Simulation summary

formula & symmetry & system & theory & remark & V/N [Å³ per atom] & lab value \\
\hline
33R-SiC & R3m & +1.5% uniaxial strain along [11-20] & PET-OMat-S (machine-learned potential) & - & 11 & unstrained SiC (P3m1): volume 10.34 Å³/atom (diffraction) \\
W2Mo2S7Se & No. 6 & - & PBE+D3(BJ) & - & 18 & - \\
Cu2GaAl2 & No. 156 & external pressure of 8 GPa & MACE-MPA-0 (machine-learned potential) & - & 14 & - \\
CeO & No. 160 & - & PBEsol & not the ground state & 20 & - \\
Mo2S2SeTe & P3m1 & - & rVV10 & - & 21 & - \\
SrPbZr2O6 & No. 25 & - & PBEsol & - & 14 & - \\
Sr5Sb3O12 & P-1 & -1.6% uniaxial strain along [010] & PBE & - & 15 & - \\
rock salt InP & - & - & PET-MAD-S 1.6 (machine-learned potential) & - & 21 & InP (F-43m): volume 25.03 Å³/atom (diffraction) \\